{"compound": "hexagonal perovskite Ba5Nb4O15", "method": "SCAN", "lattice parameter a [Å]": 5.804, "lattice constant c [Å]": 11.794, "experimental value": "a = 5.79, c = 11.794 Å (powder XRD)"}